First-principles data

Ag$_{2}$CdCu$_{3}$Ga$_{2}$S$_{8}$ (P1), under an applied pressure of 8 GPa; r2SCAN meta-GGA; cell volume per atom 18.5 Å3/atom
K$_{3}$MoS$_{4}$ (I-43m); DFT (PBEsol); density of states N(E) averaged over approximately E$_{F}$ ± 0.2 eV 0.573 states/eV per atom; near-E$_{F}$ spin polarization 50.54 %; maximum site-projected spin moment 0.483 μB
LiYBr4 (P2/m), -1% uniaxial strain along [010]; HSE06+BSE; binding energy of the lowest Q = 0 exciton 0.806 eV; refractive index at 589 nm including excitonic effects 2.026
Hf$_{3}$Ta$_{2}$NbN$_{6}$ (P3m1); SevenNet-l3i5 (machine-learned potential); heat of formation -1.44 eV per atom
InV4Cu3O12 (Im-3); r2SCAN meta-GGA; heat of formation -1.94 eV per atom
Lu$_{2}$O$_{3}$ (lutetium sesquioxide) (Cmcm), -3% (010) biaxial strain; TASK; power reflection coefficient at 589 nm 11.04 %; index of refraction at 589 nm 1.995; Im(ñ) at 589 nm 0.000; index of refraction at 193 nm 2.304; Im(ñ) at 193 nm 0.301; vs observed: unstrained Lu2O3 (Ia-3): refractive index = 1.9349 (single crystal, at 589.3 nm, small-prism refractometry)
CIn$_{4}$Cl$_{6}$O (R3m); rev-vdW-DF2; cell volume per atom 30.4 Å3/atom
AgBSi4N4 (P-43m); HSE06 hybrid DFT; theoretical band gap 1.64 eV
CaZrSeO$_{6}$ (P312), -1.6% (11-20) biaxial strain; r2SCAN meta-GGA; cell volume per atom 12.7 Å3/atom
Hf$_{2}$Pd$_{3}$Ag (P4mm); DFT-LDA; cell volume per atom 16.3 Å3/atom
CrGeAl$_{2}$ (I4/mmm); BEEF-vdW; density of states N(E) averaged over approximately E$_{F}$ ± 0.4 eV 0.560 states/eV per atom; maximum site-projected spin moment 2.095 μB
Mg$_{4}$CdHgS$_{6}$ (P1), constrained to the Mg$_{4}$CdHgSe$_{6}$ lattice; BLYP+D3; theoretical min. direct gap 1.777 eV
Ga8Te5Se3 (Pm), Pm order with 36% unlike pairs; HSE06+D3; theoretical band gap 1.21 eV
Ba2SrNb3O9 (Cmmm); SevenNet-l3i5 (machine-learned potential); VRH shear modulus G 74.14 GPa; Young's modulus (Voigt–Reuss–Hill average) 193.9 GPa; Poisson's ratio (Hill) 0.308; longitudinal acoustic velocity (polycrystalline average) 6.589 km/s; isotropic aggregate V$_{S}$ 3.472 km/s; θ$_{D}$ from elastic constants 478.1 K
ordered HfSn$_{0.5}$Ge$_{0.5}$O$_{4}$ (Cmmm); GW (G₀W₀@r2SCAN); theoretical min. direct gap 4.019 eV
CeIrGe$_{3}$ (I4mm); HSE06 hybrid DFT; theoretical band gap 0.00 eV; vs observed: band gap = 0 eV (BaNiSn3 type, a metal, no gap)